## La4SnSbSe2 [P2/m]
r2SCAN+rVV10 results
remark: metallic, and in good metals electrons carry most of the heat
K/μ: 1.77
longitudinal sound velocity: 4.14 km/s
transverse elastic wave velocity v_t: 2.35 km/s
Debye velocity: 2.61 km/s
Θ_D: 246 K
amorphous limit of the lattice thermal conductivity: 0.49 W/mK

## triclinic Ca3Fe3N5 [No. 2]
r2SCAN results
K/μ: 2.16
longitudinal sound velocity: 6.61 km/s
transverse elastic wave velocity v_t: 3.54 km/s
Debye velocity: 3.95 km/s
Θ_D: 497 K
amorphous limit of the lattice thermal conductivity: 1.4 W/mK

## BaRh6Ga12 [R-3m]
r2SCAN results
remark: metallic, and in good metals electrons carry most of the heat
K/μ: 2.36
longitudinal sound velocity: 4.62 km/s
transverse elastic wave velocity v_t: 2.40 km/s
Debye velocity: 2.69 km/s
Θ_D: 311 K
amorphous limit of the lattice thermal conductivity: 0.79 W/mK

## cubic La3GaBr3 [No. 221]
r2SCAN+rVV10 results
remark: metallic, and in good metals electrons carry most of the heat
K/μ: 1.84
longitudinal sound velocity: 3.98 km/s
transverse elastic wave velocity v_t: 2.23 km/s
Debye velocity: 2.48 km/s
Θ_D: 232 K
amorphous limit of the lattice thermal conductivity: 0.46 W/mK

## orthorhombic LaRhCu [No. 74]
r2SCAN results
remark: metallic, and in good metals electrons carry most of the heat
K/μ: 4.30
longitudinal sound velocity: 3.95 km/s
transverse elastic wave velocity v_t: 1.66 km/s
Debye velocity: 1.88 km/s
Θ_D: 212 K
amorphous limit of the lattice thermal conductivity: 0.58 W/mK

## cubic Sc4Bi3 [No. 220]
r2SCAN+rVV10 results
remark: metallic, and in good metals electrons carry most of the heat
K/μ: 1.98
longitudinal sound velocity: 3.90 km/s
transverse elastic wave velocity v_t: 2.14 km/s
Debye velocity: 2.39 km/s
Θ_D: 243 K
amorphous limit of the lattice thermal conductivity: 0.53 W/mK

## monoclinic Nb2Se3 [No. 12]
r2SCAN results
remark: metallic, and in good metals electrons carry most of the heat
K/μ: 1.62
longitudinal sound velocity: 4.20 km/s
transverse elastic wave velocity v_t: 2.45 km/s
Debye velocity: 2.71 km/s
Θ_D: 294 K
amorphous limit of the lattice thermal conductivity: 0.67 W/mK
experiment: Nb2Se3 (monoclinic, Mo2S3 type, P21/m): Debye temperature 223 K (single crystal, calorimetric, relaxation calorimetry)

## high-temperature clinopyroxene LiCrSi2O6
r2SCAN+U results
K/μ: 1.73
longitudinal sound velocity: 8.37 km/s
transverse elastic wave velocity v_t: 4.79 km/s
Debye velocity: 5.32 km/s
Θ_D: 730 K
amorphous limit of the lattice thermal conductivity: 2.1 W/mK